Calculated properties

| formula | space group | system | experiment | theory | calculated bandgap [eV] |
|---|---|---|---|---|---|
| rock-salt EuS | Fm-3m | -1.6% uniaxial strain along [111] | unstrained EuS (Fm-3m): optical gap = 1.65 eV | DFT (PBEsol) | 0.0 |
| vacancy-ordered double perovskite Cs2TeCl6 | - | - | optical gap = 3.15 eV (powder, 300 K, UV-vis absorption) | r²SCANh | 3.4 |
| CaGe2 | P-3m1 | - | - | HSE06 hybrid DFT | 0.0 |
| t-ZrO2 | - | +2% axial strain in the [001] direction | unstrained ZrO2 (tetragonal, P42/nmc): band gap = 5.8 eV | DFT (PBEsol) | 4.1 |